DFT results

Within r²SCAN, ScHf4N5 (C2/m) is found to have a volume of 11.5 Å³ per atom.

Experimentally, MgIn (P4/mmm) has a volume of 23.03 Å³/atom (diffraction). Within r²SCAN, MgIn (Pmma) (spin-unpolarized) is found to have a volume of 22.8 Å³ per atom.

Within r²SCAN+U+rVV10, Pb8FeSi6O21 (C2/c) is found to have a volume of 16.4 Å³ per atom.

Within r²SCAN+rVV10, LaOs (P6_3/mmc) is found to have a volume of 26.7 Å³ per atom.

TiCoAs (Pnma) was studied in r²SCAN+rVV10, where its volume equals 13.2 Å³ per atom.

K2AgAu (Cmcm) was studied in r²SCAN, where its volume equals 30.2 Å³ per atom.

MgMnTe2 (Pna2_1) was studied in r²SCAN+rVV10, where its volume equals 32.2 Å³ per atom.

BiHg3Se4Br (P6_3mc) was studied in r²SCAN+D4, where its volume equals 28.7 Å³ per atom.

Within r²SCAN, Lu2ScGe2 (P4/mbm) is found to have a volume of 21.5 Å³ per atom.

Experiment gives Ni3Bi2S2 (C2/m) a volume of 18.28 Å³/atom (diffraction). parkerite-type Ni3Bi2S2 was studied in PBE, where its volume equals 18.8 Å³ per atom.

Within r²SCAN+rVV10, Cs2ZnPb (Cmcm) is found to have a volume of 43.4 Å³ per atom.

Experimentally, Cu2OCl2 (Fddd) has a volume of 17.32 Å³/atom (293 K, diffraction). melanothallite (Cu2OCl2) was studied in r²SCAN, where its volume equals 17.6 Å³ per atom.

ScZr3Hg4 (R-3m) was studied in r²SCAN, where its volume equals 21.4 Å³ per atom.

Within r²SCAN+U, CoVO(PO4) (C2/c) is found to have a volume of 11.1 Å³ per atom.

Experiment gives NdAlO3 (R-3c) a volume of 10.69 Å³/atom (diffraction). NdAlO3 perovskite (R-3c) was studied in PBE, where its volume equals 10.9 Å³ per atom.

In experiments on TiO2 (P42/mnm), the volume is 10.38 Å³/atom (diffraction). TiO2 (Cm) was studied in r²SCAN, where its volume equals 11.3 Å³ per atom.

Within PBE, NdReB2 (Pnma) is found to have a volume of 13.5 Å³ per atom.

Within r²SCAN, Li2CrH4 (I4/mmm) is found to have a volume of 9.8 Å³ per atom.

Within r²SCAN, Ru3Sn (Pm-3n) is found to have a volume of 15.7 Å³ per atom.

Na3Mn2AuO6 (C2/m) was studied in r²SCAN+U+rVV10, where its volume equals 11.6 Å³ per atom.

Cs4Sn3Br12 (R-3m) was studied in r²SCAN+rVV10, where its volume equals 36.7 Å³ per atom.

LuZrNS2 (P4/nmm) was studied in HSE06, where its volume equals 19.1 Å³ per atom.

In the lab, Li2S (Fm-3m) shows a volume of 15.62 Å³/atom (diffraction). Within PBEsol, cubic Li2S is found to have a volume of 15.1 Å³ per atom.

Within PBE, RhPS (P2_13) is found to have a volume of 15.3 Å³ per atom.